Calculated properties

compound	space group	system	method	remark	result	experiment
PdNiSi2	Pmm2	-	PBEsol	-	mean atomic volume 12.7 Å³/atom	-
BiSb3S3Te3	Cm, monoclinic	neutral native sulfur interstitial (S_i), 30-atom cell, from the pure elements	LDA	doubtful: it includes the strain energy of another functional's geometry	formation energy 0.54 eV	-
Al2PAs(11-20)	R3m, rhombohedral	7.9 Å film	HSEsol	-	ionization potential 6.05 eV	-
PbSi3Ge4	P-4m2, tetragonal	neutral vacant germanium site (Vac_Ge) (next to 4 Si), 32-atom cell	revPBE	-	electronic density of states near the Fermi level (within about 0.4 eV) 0.207 states/eV per atom	-
Be2SiGeAs4	I-4, tetragonal	gallium-on-silicon substitution (Ga_Si), 1 in 5	PBE	-	unit cell dimension a 5.416 Å; c lattice constant 10.86 Å; average nearest-neighbor distance at the 4-coordinate dopant site 2.459 Å; ΔV_atom/V_atom 0.363 %	-
Ga2TeS	R3m, rhombohedral	sheet, 1 layer	PBEsol+D3	doubtful	ionization potential 5.51 eV	-
Mo4S3Te5	Pm, monoclinic	bromine-on-sulfur substitution (Br_S) (site 3 of 3), 1 in 6	RPBE	doubtful: it includes the strain energy of another functional's geometry	ΔE_sub 1.51 eV	-
BaSr2Sn3O9	P-3m1	-	PBE+D3(BJ)	-	mean atomic volume 14.2 Å³/atom	-
BiLi3(0001)	P63/mmc, hexagonal	4.3 Å film	r2SCAN+D3(BJ)	-	E_vac − E_CBM 1.84 eV	-
Mn(001)	Fm-3m, cubic	13.8 Å film	PBE	doubtful	work function Φ 4.80 eV	Mn (I-43m): work function = 3.8 eV (photoelectric)
GeSb2Te4	R3m, rhombohedral	neutral vacant antimony site (Vac_Sb) (site 2 of 2), 28-atom cell, from the pure elements	PBE	doubtful: it includes the strain energy of another functional's geometry	formation energy 0.69 eV	-
ZrSn2S3Se3	Cm	sheet, 2 layers	r2SCAN+D3(BJ)	doubtful	E_vac − E_CBM 5.51 eV	-
AlGa2P2As(010)	Cm, monoclinic	5.9 Å film	PBEsol	-	E_vac − E_CBM 5.09 eV	-
Ga2SeS	P-3m1, trigonal	sheet, 2 layers	HSE06@PBE	-	computed band-gap energy 2.56 eV	-
ZrTaS4	P2/m, monoclinic	sheet, 1 layer	PBEsol	-	work function Φ 5.32 eV	-
Se(110)	Pbam, orthorhombic	14.5 Å film	r2SCAN+D4	-	computed band-gap energy 0.00 eV	bulk Se (hexagonal, P3121): band gap = 1.77 eV
Sb2InGaSe4Te2	Cm	-	PET-OMAD-S (machine-learned potential)	doubtful: it includes the strain energy of another functional's geometry	formation energy per atom -0.28 eV atom⁻¹	-
TaSe2	-	phosphorus-on-selenium substitution (P_Se) in a sheet, 1 in 24	PBE	-	work function Φ 5.42 eV	-
Mg2SiO4	Fd-3m	neutral F interstitial, 28-atom cell	PBEsol	-	net spin magnetic moment per cell 1 μB; highest spin magnetic moment among all atomic sites 0.532 μB	-
Ta2O5	Cm, monoclinic	neutral native tantalum interstitial (Ta_i), 42-atom cell, Ta-rich	PBEsol	-	formation energy 2.18 eV	-
ZnMgSSe	P3m1, trigonal	neutral native magnesium interstitial (Mg_i), 36-atom cell	HSE06	-	computed largest E_g near the Fermi energy 1.523 eV; computed occupied-unoccupied gap 0.724 eV	-
TiCo2NiSi5	Imm2	neutral Ti vacancy, 36-atom cell	PBEsol	-	electronic density of states near the Fermi level (within about 0.4 eV) 0.437 states/eV per atom	-
SnAgAu2(001)	Cmcm, orthorhombic	9.9 Å film	PET-MAD-S 1.6 (machine-learned potential)	-	surface energy σ 0.56 J/m^2	-
B1 MgO(001)	-	8.4 Å film	HSE03	-	computed E_g (direct) 4.688 eV	bulk MgO (Fm-3m): band gap = 7.8 eV